Q: What does HSE06@PBE give for double perovskite WCaBa₂O₆ (Fm3̄m, No. 225) (under biaxial strain of -0.8% in the (001) plane)?
A: The calculated smallest direct gap is 4.691 eV.
Experimentally, unstrained WCaBa2O6 (I4/m) has a band gap of 3.6 eV (powder, diffuse reflectance).

Task: estimate the MACE-MPA-0 (machine-learned potential) result for VTaO₄ (Cmmm, No. 65) (under biaxial strain of -0.8% in the (001) plane).
Answer: volume 11.4 Å³/atom

Q: What does GGA-PBEsol give for ScMg₄Na (F4̄3m, No. 216) (uniaxially strained by -2.4% along [111])?
A: The lattice constant a is 8.356 Å, the density is 1.881 g/cm³, the mean distance to the nearest neighbour is 3.079 Å, the shortest distance from Sc to its first shell of neighbours is 3.419 Å, the longest distance from Sc to its first shell of neighbours is 3.641 Å and the mean transverse strain is 0.427 %.

Task: estimate the GGA-PBE result for BaClBr (P4/nmm).
Answer: lowest optical phonon at the zone centre (negative if imaginary) 38.85 cm⁻¹, mean electronic relative permittivity 3.382, long-wavelength refractive index (mean over directions) 1.839 and birefringence (extraordinary less ordinary index) 0.024

Q: What does PW91 give for CoRh (Pm3̄m, No. 221) (remark: not the ground state)?
A: The density of states within about 0.2 eV of the Fermi level is 1.622 states/eV per atom, the mean Fermi velocity is 3.054 10⁵ m/s, the spin polarisation near the Fermi level is -40.94 % and the largest spin moment on one atom is 1.949 μB.

Q: What does optB88-vdW give for SnWS₄ (P3m1, No. 156) (remark: doubtful: it includes the strain energy of another functional's geometry)?
A: The energy of formation is -0.51 eV/atom.

Task: estimate the AM05 result for MoZnSr₂O₆ (Fm3̄m, No. 225) (P = 7.5 GPa).
Answer: volume 11.9 Å³/atom
In the lab, MoZnSr2O6 (I4/m) at ambient pressure shows a volume of 12.46 Å³/atom (diffraction).

Q: What does PBE+D4 give for Al₂Ga₂PAs₃ (Cm, No. 8)?
A: The mean electron mass is 0.09 m_e.

Q: What does GGA-PBEsol give for HfGeO₄ (P2/c, No. 13)?
A: The volume is 12.1 Å³/atom.
As measured, HfGeO4 (I41/a) has a volume of 10.34 Å³/atom (diffraction).

Q: What does PW91 give for AlAgSb₄O₁₂ (P2/m, No. 10) (shear strain of +2.25% between the [100] and [010] directions)?
A: The density of states within about 0.4 eV of the Fermi level is 0.064 states/eV per atom.

Task: estimate the GGA-PBEsol result for BaPbS2 (R-3m) (-2% uniaxial strain along [11-20]).
Answer: calculated band gap 1.72 eV

Q: What does GGA-PBEsol give for VNb₄S₈ (P6₃/mmc, No. 194)?
A: The density of states within about 0.4 eV of the Fermi level is 0.309 states/eV per atom, the spin polarisation near the Fermi level is 39.24 % and the largest spin moment on one atom is 1.397 μB.

Q: What does r²SCAN give for WNbCo6 (P4/mmm) (+3.6% biaxial strain in the (001) plane)?
A: The density of states within about 0.2 eV of the Fermi level is 0.933 states/eV per atom, the energy relative to the unstrained cell is 36.86 meV/atom and the mean in-plane stress, positive in tension is 13.43 GPa.

Task: estimate the PBE0 result for Pb2ZrTiO6 (Pmm2).
Answer: calculated band gap 4.41 eV

Q: What does GGA-PBEsol give for w-BN (P6₃mc, No. 186) (+2% biaxial strain in (101̄0), no Poisson relaxation)?
A: The lowest optical phonon at the zone centre (negative if imaginary) is 463.1 cm⁻¹.

Task: estimate the DFT-LDA result for HfSnPb₂O₆ (P4/mmm, No. 123).
Answer: mean electron mass 0.27 m_e

Q: What does GGA-PBE give for Zn₂Cu₃O₅ (R3̄m, No. 166)?
A: The net moment is 0.01 μB/atom.

Q: What does MACE-MPA-0 (machine-learned potential) give for InBi (Immm) (-0.5% uniaxial strain along [100])?
A: The volume is 30.6 Å³/atom.
Measurements on unstrained InBi (P4/nmm) find a volume of 29.88 Å³/atom (diffraction).

Task: estimate the GGA-PBEsol result for WZr₄C₅ (R3̄m, No. 166) (uniaxially strained by +3% along [0001]).
Answer: volume 12.3 Å³/atom

Q: What does SevenNet-0 (machine-learned potential) give for ScLu2AlO6 (R3)?
A: The bulk modulus is 160 GPa.

Q: What does GGA-PBEsol give for TiAs (Fm3̄m, No. 225)?
A: The volume is 16.8 Å³/atom.

Q: What does r2SCAN+rVV10 give for a sheet of W2Se3Te (+2% biaxial strain in its plane) (remark: doubtful)?
A: The electron affinity is 4.20 eV.

Q: What does LAK give for CoNi2Cu (P2/m)?
A: The density of states within about 0.2 eV of the Fermi level is 0.660 states/eV per atom, the mean Fermi velocity is 3.847 10⁵ m/s, the spin polarisation near the Fermi level is -59.29 % and the largest spin moment on one atom is 1.976 μB.

Task: estimate the GGA-PBEsol result for CoPdSi (P-62m) (spins alternating (0001) planes).
Answer: density of states within about 0.4 eV of the Fermi level 0.863 states/eV per atom, largest spin moment on one atom 0.000 μB and energy relative to the ferromagnetic start 5.59 meV per Co atom